Computed values

At the r2SCAN meta-GGA level, corundum-type V2O3 (R-3c) shows an a of 4.969 Å and a c-axis length of 13.991 Å. In the lab, it shows a = 4.952, c = 14.005 Å (corundum, 298 K).
At the r2SCAN-L level, Cu3Au-type PdCu3 shows an enthalpy of formation of -0.10 eV/atom.
At the r2SCAN+rVV10 level, monoclinic Cu2GeS3 shows a C33 of 147 GPa, a C44 of 30.5 GPa and a C66 of 42.4 GPa.
According to PBE+U, CdMoTeO6 (P-421m) has an enthalpy of formation of -1.67 eV/atom.
At the r2SCAN+D4 level, orthorhombic CaTa2O6 shows an enthalpy of formation of -3.33 eV/atom.
At the r2SCAN with spin-orbit coupling level, tetragonal TlS (I4/mcm) (based on the r²SCAN-rVV10 crystal structure) shows a computed energy gap of 0.60 eV. Measurements on it find a band gap of 0.96 eV (single crystal, thermal gap from intrinsic conductivity normal to the cleavage plane).
At the DFT (PBEsol) level, monoclinic LaVO4 shows an enthalpy of formation of -3.07 eV/atom.
At the vdW-DF3-opt2 level, BiPS4 (Ibca) shows an enthalpy of formation of -0.34 eV/atom.
According to vdW-DF3-opt2, rock salt HfN (Fm-3m) has a longitudinal sound velocity of 6.01 km/s, a shear-wave speed of 3.41 km/s and a Debye temperature T_D of 491 K. In experiments on it, the Debye temperature is 421 K (B1, calorimetric, computed per mole of metal atoms, not per mole of all atoms, low-temperature specific heat).
At the rVV10 level, ZrNiSn half-Heusler shows an a of 6.192 Å. Experiment gives it a = 6.113 Å (high-resolution synchrotron powder diffraction).
According to r2SCAN meta-GGA, rutile FeF2 (P42/mnm) has an enthalpy of formation of -2.35 eV/atom. Experimentally, it has a formation enthalpy of -711.3 kJ/mol (298 K).
At the DFT (PBE) level, LuNi (Pnma) shows an a of 6.971 Å, a length of lattice vector b of 4.066 Å and a c-axis length of 5.353 Å.